First-principles data

| compound | symmetry | case | theory | remark | result | experimental value |
|---|---|---|---|---|---|---|
| Pb2EuI6 | R-3m | - | r2SCAN+rVV10 | without scattering by spins | isotropic average of the lattice thermal conductivity tensor at 300 K without isotopic disorder (phonon Boltzmann equation, r2SCAN meta-GGA) 0.67 W/m·K | - |
| Li3MnO3 | P4_2/mnm | - | Boltzmann equation in r2SCAN | without scattering by spins | κph anisotropy (most conductive over least conductive direction) at T = 300 K in r2SCAN 1.24; κ_lat along the lowest-conductivity axis (T = 300 K, r²SCAN) 3.81 W/m·K; r2SCAN BTE lattice thermal conductivity at 300 K, averaged over x, y and z 4.42 W/m·K | - |
| Tb2Mg3Ni2(101) surface | Cmmm | spin-restricted | r²SCAN | - | WF 3.56 eV | - |
| YAuO3 | Pbcm | - | r²SCAN | - | ΔHf -2.08 eV atom⁻¹ | - |
| nickel sulfate | Pnma | - | r2SCAN+U | - | ΔHf -1.51 eV atom⁻¹ | NiSO4 (Cmcm): formation enthalpy = -213.6 kcal/mol (298 K, dissociation pressure) |
| Pd2Te3 | R-3m | - | r2SCAN+rVV10 | - | B0 66 GPa | - |
| Ag2CdSiS4 | I-42m | - | r2SCANh | - | calculated lowest direct bandgap 2.22 eV; calculated Eg (with SOC) 2.06 eV; mass per unit volume 4.52 g/cm3; E_compound − E_competing phases 15 meV/atom | Ag2CdSiS4 (Pmn21): band gap = 2.56 eV (powder, diffuse reflectance) |
| Ti6Si2B | P-62m | - | r²SCAN | - | λep⟨(ħω)²⟩ in r²SCAN, including any correction for spin–orbit coupling 224 meV²; ω_log (r2SCAN, with any SOC correction) 28.6 meV; clean-limit depairing current density 0.00 MA/cm² | - |